formula	space group	system	functional	remark	result	measured
HfSiP2I2	Pm, No. 6	under an applied pressure of 0.5 GPa	rev-vdW-DF2	-	average DOS within approximately ±0.2 eV of the Fermi level 0.282 states/eV per atom	-
RuTi	Pm-3m, No. 221	using the RuAl cell parameters	WC	-	average DOS within approximately ±0.2 eV of the Fermi level 0.253 states/eV per atom; mean Fermi speed 7.870 10⁵ m/s	-
Pt4NiAl3	P3m1, No. 156	-	PBEsol	-	average DOS within approximately ±0.2 eV of the Fermi level 0.552 states/eV per atom	-
TiMoN	I41md	+1.6% biaxial strain in the (001) plane	PBE	-	average DOS within approximately ±0.2 eV of the Fermi level 0.832 states/eV per atom; strain energy 7.744 meV atom⁻¹; direction-averaged in-plane stress σip (positive for tension) 6.387 GPa	-
NiAs	F-43m, No. 216	-	PBE	-	average DOS within approximately ±0.2 eV of the Fermi level 0.830 states/eV per atom; ΔE relative to P63/mmc 323.9 meV atom⁻¹	-
L12 NiAu3	-	uniaxial strain ε = +3% along [110]	SCAN	doubtful	average DOS within approximately ±0.2 eV of the Fermi level 0.613 states/eV per atom; mean Fermi speed 5.191 10⁵ m/s	-
face-centered cubic Ir	-	-	r2SCAN	-	average DOS within approximately ±0.2 eV of the Fermi level 0.903 states/eV per atom; mean Fermi speed 7.982 10⁵ m/s; G_VRH 239.3 GPa; VRH-averaged elastic modulus E 593.0 GPa; elastic modulus C11 635.5 GPa; elastic modulus C12 249.7 GPa	shear modulus = 210 GPa (fcc, 298 K, annealed), Young's modulus = 538 GPa (fcc), C11 = 580 GPa (single crystal, 300 K), C12 = 242 GPa (single crystal, 300 K)
Nb2Se5	I4/mmm, No. 139	under an applied pressure of 6 GPa	AM05	-	average DOS within approximately ±0.2 eV of the Fermi level 0.730 states/eV per atom	-
Pb2ZrRuO6	Pmm2, No. 25	-	vdW-DF-cx	doubtful: the run may have ended in a false, metastable or unconverged electronic or spin state	average DOS within approximately ±0.2 eV of the Fermi level 0.560 states/eV per atom; maximum atom-resolved spin moment 0.000 μB	-
CoNi3Ge2Si2	P4mm, No. 99	-	LDA	-	average DOS within approximately ±0.2 eV of the Fermi level 0.230 states/eV per atom	-
TaMoN	P4/nmm, No. 129	-	r2SCAN	-	average DOS within approximately ±0.2 eV of the Fermi level 0.255 states/eV per atom	-
K2PdF4	I4/mmm, No. 139	(001) biaxial strain, ε = -3%	SCAN	-	average DOS within approximately ±0.2 eV of the Fermi level 0.264 states/eV per atom	-
SiC	P63/mmc	-	PW91	-	average DOS within approximately ±0.2 eV of the Fermi level 0.114 states/eV per atom	-
Mn3Sn	P6_3/mmc, No. 194	AFM, alternating (0001) planes	PBE	-	average DOS within approximately ±0.2 eV of the Fermi level 0.632 states/eV per atom; maximum atom-resolved spin moment 1.842 μB	Mn3Sn (P63/mmc): ordered moment = 3 μB (for Mn, by neutron diffraction)
rock-salt ZrN	Fm-3m, No. 225	-	PBEsol	-	average DOS within approximately ±0.2 eV of the Fermi level 0.326 states/eV per atom; mean Fermi speed 10.37 10⁵ m/s	-
Ti4Hf2CN	P-3m1, No. 164	-	PBEsol+SOC	-	average DOS within approximately ±0.2 eV of the Fermi level 0.855 states/eV per atom	-